DFT results

| formula | space group | system | theory | mean atomic volume [Å3/atom] | measured |
|---|---|---|---|---|---|
| NdAsSe | Pnma, no. 62 | - | DFT (r2SCAN) | 24.4 | - |
| MnPd$_{8}$ | I4/mmm, no. 139 | - | DFT (r2SCAN) | 14.9 | - |
| Ti$_{3}$W$_{2}$O$_{12}$ | Pbcn, no. 60 | - | DFT (r2SCAN) | 16.4 | - |
| Ni3Pt3Rh4Ir2O18 | P3 | - | r²SCAN+U | 10.6 | - |
| DyTcB$_{2}$ | Pnma, no. 62 | - | r²SCAN+rVV10 | 12.5 | - |
| V3GeC2 | P63/mmc | - | DFT (r2SCAN) | 10.8 | - |
| PtSnTe | Pca21 | - | hybrid DFT (HSE06) | 23.0 | - |
| Cs$_{4}$SnO$_{4}$ | P$\bar{4}$2$_{1}$c, no. 114 | - | DFT (r2SCAN) | 26.5 | Cs4SnO4 (P21/c): volume 25.88 Å³/atom (diffraction) |
| Pb4SbP3 | P-3 | - | r²SCAN+rVV10 | 30.6 | - |
| LiHoS$_{2}$ | Fd$\bar{3}$m, no. 227 | - | r²SCAN+rVV10 | 20.0 | - |
| AuScTe$_{2}$ | R3m, no. 160 | - | hybrid DFT (HSE06) | 28.9 | - |
| VCr$_{2}$C$_{2}$ | Cmcm, no. 63 | - | DFT (r2SCAN) | 9.6 | volume 9.27 Å³/atom (diffraction) |
| In$_{3}$AsS$_{2}$ | Immm, no. 71 | - | DFT (r2SCAN) | 22.4 | - |
| Zn2SnSi2As2Se | P-4m2 | - | DFT (r2SCAN) | 23.3 | - |
| InF | R3m | - | optB86b-vdW | 21.4 | - |
| Mg2Zr5O12 | P-1 | - | DFT (r2SCAN) | 11.7 | - |
| La$_{4}$Be$_{5}$B$_{11}$O$_{27}$F | P1, no. 1 | - | r²SCAN+rVV10 | 8.5 | - |
| V2Os7C | P63/mmc | - | DFT (r2SCAN) | 12.9 | - |
| Cs$_{3}$In$_{5}$F$_{12}$ | P$\bar{4}$m2, no. 115 | nonmagnetic calculation | r²SCAN+rVV10 | 19.9 | - |
| Ag$_{3}$Sn$_{2}$Ge$_{3}$P$_{6}$ | I$\bar{4}$3m, no. 217 | - | r²SCAN+rVV10 | 20.6 | volume 20.26 Å³/atom (diffraction) |
| Nd7Th | Fm-3m | - | r²SCAN+rVV10 | 34.2 | - |
| CuCdSi$_{3}$Sb$_{5}$ | P1, no. 1 | - | r²SCAN+rVV10 | 27.6 | - |
| Ni3PdPt2O9 | P-3 | - | r²SCAN+U | 10.5 | - |
| CsLiSiTe$_{3}$ | C222$_{1}$, no. 20 | - | r²SCAN+rVV10 | 35.3 | - |
| LiY$_{6}$Al$_{3}$S$_{14}$ | P3, no. 143 | - | r²SCAN+rVV10 | 20.3 | - |
| Cs$_{4}$BiSb$_{3}$ | P2$_{1}$, no. 4 | - | DFT (r2SCAN) | 49.2 | - |
| β-KBiSe$_{2}$ | - | - | r²SCAN+rVV10 | 30.0 | volume 30.22 Å³/atom (298 K, diffraction) |
| RhVO$_{4}$ | Cmcm, no. 63 | - | r²SCAN+U | 12.0 | - |
| HfTa$_{7}$Ge$_{8}$As$_{7}$Se | Pm, no. 6 | - | DFT (r2SCAN) | 17.2 | - |
| La$_{2}$MoO$_{6}$ | I4$_{1}$/acd, no. 142 | - | hybrid DFT (HSE06) | 15.0 | La2MoO6 (I-42m): volume 14.85 Å³/atom (diffraction) |
| Co3Mn5O16 | Cm | - | r²SCAN+U | 9.8 | - |
| Na$_{2}$BiNi$_{2}$V$_{3}$O$_{12}$ | I4$_{1}$/acd, no. 142 | - | r²SCAN+U | 11.9 | - |